Simulation summary

Ga7AlN3As5 (space group Cm, #8) by MACE-MPA-0 (machine-learned potential) => Voigt–Reuss–Hill shear modulus 32.18 GPa, VRH-averaged elastic modulus E 83.75 GPa
KBiTe2 (space group R-3m, #166), in the TlBiTe2 lattice by DFT-PBE => Voigt–Reuss–Hill shear modulus 16.21 GPa, VRH-averaged elastic modulus E 41.37 GPa, elastic modulus C11 55.93 GPa, elastic modulus C12 15.94 GPa, elastic modulus C13 23.04 GPa
L10 CoPt (space group P4/mmm) by DFT-PBE => electronic density of states near the Fermi level (within about 0.2 eV) 1.179 states/eV per atom, Fermi-surface average of vF 3.609 10⁵ m/s, spin polarization P close to the Fermi level -67.08 %, maximum local spin moment 1.917 Bohr magnetons; vs observed: ordered moment = 1.7 μB (for Co, on a powder)
Hf2GeSiO8 (space group I-4m2) by DFT-PBEsol => E_form -2.94 eV atom⁻¹
EuGe2-type CaSi2 (space group P-3m1), -0.75% biaxial strain in the (11-20) plane by DFT-PBEsol => a-axis lattice constant 3.852 Å, cell parameter along the c axis 4.796 Å, mass density 2.578 g/cm3, nearest-neighbor distance averaged over all atoms 2.573 Å, min. Si–1NN distance 2.372 Å, maximum distance from Si to its first-shell neighbors 2.383 Å; vs observed: unstrained CaSi2 (C12, R-3m): density = 2.5 g/cm³; unstrained CaSi2 (P-3m1): a = 3.85, c = 5.2 Å (diffraction)
Rb4PtPdC4 (space group P-3m1, #164) by PET-OMat-S (machine-learned potential) => lowest zone-center optical phonon frequency (negative if imaginary) 31.49 cm⁻¹
NiZnO2 (space group P-4m2) by DFT-PBEsol (remark: not the ground state) => mass density 5.763 g/cm3, nearest-neighbor distance averaged over all atoms 1.930 Å, a-axis lattice constant 3.296 Å, cell parameter along the c axis 4.139 Å, average Ni-site bond length (4 nearest neighbors) 1.914 Å
TiNbGe2Si2 (space group F222, #22) by DFT-r2SCAN => electronic density of states near the Fermi level (within about 0.2 eV) 0.270 states/eV per atom
Ge3SiO8 (space group R-3, #148), uniaxial [1-100] strain of +1.6% by DFT-PBEsol => effective mass of electrons 0.20 mₑ
HfWTi3C5 (space group R3m, #160), uniaxial [0001] strain of +1% by DFT-PBEsol => cell volume per atom 10.5 Å³/atom
BiCu3S3 (space group R-3, #148), -0.8% equibiaxial strain in (0001) by DFT-PBEsol => strain perpendicular to the (0001) plane 0.706 %
In3GaO6 (space group R3, #146) by WC => calculated band-gap energy 1.32 eV
Y2HfTiO7 (space group Cm), +1% biaxial strain in the (100) plane by DFT-PBEsol => orientationally averaged effective hole mass (harmonic average) 1.473 mₑ, strain energy per atom 0.965 meV per atom, mean biaxial stress (tension positive) 1.196 GPa
Pb4MnS2Te3 (space group C2/m), +3% biaxial strain in the (001) plane, other dimensions held by DFT-PBEsol => maximum local spin moment 4.227 Bohr magnetons, strain energy per atom 13.23 meV per atom, mean biaxial stress (tension positive) 2.371 GPa
Pb4SnTe5 (space group C2/m, #12), -0.5% equibiaxial strain in (100) by DFT-PBEsol => cell volume per atom 32.8 Å³/atom
Dy2CF2 (space group P-3m1, #164) by DFT-PBEsol => magnetic moment 2.00 μB/atom
Hf5C5O2 (space group C2/m, #12) by DFT (LDA) (remark: doubtful: it includes the strain energy of another functional's geometry) => E_form -1.40 eV atom⁻¹
WPt2Te6 (space group C2/m, #12) by SevenNet-l3i5 (machine-learned potential) (remark: without LO-TO splitting) => highest Γ-point phonon frequency 176 cm⁻¹
Sn2GeSe6 (space group P-31m) by MACE-MPA-0+D3(BJ) (machine-learned potential) => Voigt–Reuss–Hill shear modulus 14.93 GPa, VRH-averaged elastic modulus E 37.68 GPa, elastic modulus C11 94.78 GPa, elastic modulus C12 33.54 GPa, elastic modulus C13 10.63 GPa, elastic modulus C33 18.32 GPa
HgZnSSe (space group P3m1, #156) by CHGNet 0.3.0 (machine-learned potential) => cell volume per atom 25.0 Å³/atom
Ba2SnTiO6 (space group Fm-3m, #225), at 5 GPa by DFT-r2SCAN => calculated band-gap energy 3.55 eV
CdSn5O6, sheet, on the lattice of MgSn5O6 by PBE+D3(BJ)+U (remark: doubtful) => conduction band minimum below the vacuum level 3.41 eV
Hf3Se5Te, freestanding sheet, uniaxially strained by +1.6% along a shortest lattice vector, transverse dimensions unchanged by HSE06@PBE => calculated band-gap energy 1.26 eV
Na3Cl2Br (space group P-6m2, #187), biaxially strained by +3% in the (0001) plane, cell otherwise fixed by HSE06+D3(BJ) => calculated direct band gap 5.168 eV